[r2SCAN+SOC] TaNbN2 (P-62m), (10-10) facet, 5.9 Å film: calculated energy band gap = 0.0 eV
[LDA] Zr3Ti2S10 (C2/m), 2D slab, 2 layers: calculated energy band gap = 0.4 eV
[HISS+SOC] Sb2SeTe2 (P-1), 2D slab, 1 layer: calculated energy band gap = 0.9 eV; vs expt.: bulk Sb2SeTe2 (alloy, R-3m): band gap = 0.24 eV (300 K, infrared transmission)
[HSE] BaSrCa2Sb2O (I4mm), (100) facet, 9.6 Å film: calculated energy band gap = 0.7 eV
[PBEsol0] Pb3GeO8 (P2): calculated energy band gap = 1.3 eV
[HISS] ZrCuGa (P-6m2): calculated energy band gap = 0.0 eV
[mBEEF] V4Ru4Ni5 (I4/m): calculated energy band gap = 0.0 eV
[r²SCAN] TiMoC (I41md): calculated energy band gap = 0.0 eV
[r2SCAN+rVV10] TiVGe (P4/nmm), (001) surface, 14.0 Å film: calculated energy band gap = 0.0 eV
[mBEEF] Cu2SiS2Se (Imm2), (010) facet, 22.0 Å film: calculated energy band gap = 0.7 eV
[GGA-PBEsol] CdO (Pm-3n): calculated energy band gap = 0.2 eV; vs expt.: CdO (Fm-3m): optical gap = 2.3 eV (direct)
[AM05] LaNi9In2 (P4/mbm): calculated energy band gap = 0.0 eV
[r2SCAN+SOC] Ba2TiSe4 (I4/mmm), (100) facet, 7.4 Å film (remark: doubtful: the gap is so narrow that the bands may be crossed or inverted): calculated energy band gap = 0.1 eV
[HSE] SnGeTe3 (Ima2), (010) facet, 12.6 Å film: calculated energy band gap = 0.0 eV
[HSE] Pt2AuTe3 (P-3m1): calculated energy band gap = 0.0 eV
[HSE] LiSrP (P63/mmc), (11-20) facet, 10.9 Å film: calculated energy band gap = 1.6 eV
[r2SCAN+D4] fluorite cerium(IV) oxide, (111) facet, 9.3 Å film: calculated energy band gap = 2.2 eV; vs expt.: bulk CeO2 (fluorite, Fm-3m): band gap = 3.2 eV (single crystal, UV-visible absorption)
[LDA+U] Cu2NbVO6 (R3): calculated energy band gap = 1.2 eV
[HISS] GaAl3N2P2 (P3m1), (11-20) facet, 3.5 Å film: calculated energy band gap = 3.9 eV
[HSE] BaCaGe (Pnma), (100) facet, 4.2 Å film: calculated energy band gap = 0.5 eV
[HSE] Ba2TaS2Se2 (I4/mmm), (100) surface, 4.8 Å film: calculated energy band gap = 0.0 eV
[HISS] PdAgS4 (P2/c), (010) facet, 11.6 Å film: calculated energy band gap = 0.0 eV
[HISS] InGa2AlP4 (P3m1): calculated energy band gap = 2.2 eV
[HSE] HgZnSn2Sb4 (Ama2): calculated energy band gap = 0.0 eV